Computed values

Compound	Space group	System	Functional	Remark	Result	experiment
Sn2SbIn	Fm-3m	-	PET-OMAD-S (machine-learned potential)	-	elastic constant C11 43.08 GPa; elastic constant C12 56.35 GPa; elastic constant C44 16.21 GPa	-
Mn3Ni5	Im-3m	-	rSCAN	-	density of states within about 0.2 eV of the Fermi level 0.727 states/eV per atom; spin polarisation near the Fermi level -60.94 %; largest spin moment on one atom 3.668 μB	-
Ni₂TiO₄	#227	-	PET-OMat-S (machine-learned potential)	-	bulk modulus 178 GPa	-
W₂CrO₉	#123	at the lattice parameters of W₂MoO₉	PBEsol	-	net moment 0.03 μB/atom	-
SrSc2TiO6	R3	-	RPBE	doubtful	hole mass (harmonic mean over directions) 2.304 m_e	-
Mg₃ZnSi₂O₈	#26	-	SevenNet-l3i5 (machine-learned potential)	-	shear modulus (Hill average) 55.59 GPa; Young's modulus (Hill average) 144.3 GPa; Poisson's ratio (Hill average) 0.298; longitudinal speed of sound in a polycrystal 7.380 km/s; transverse speed of sound in a polycrystal 3.957 km/s; elastic Debye temperature 595.7 K	-
hausmannite (Mn₃O₄)	-	ε_biax = -1% in the (100) plane	SevenNet-0 (machine-learned potential)	not the ground state	volume 11.8 Å³/atom	unstrained Mn3O4 (I41/amd): volume 11.16 Å³/atom (diffraction)
dolomite CaMgC2O6	R-3	-	B3LYP	-	computed smallest direct gap 7.853 eV	-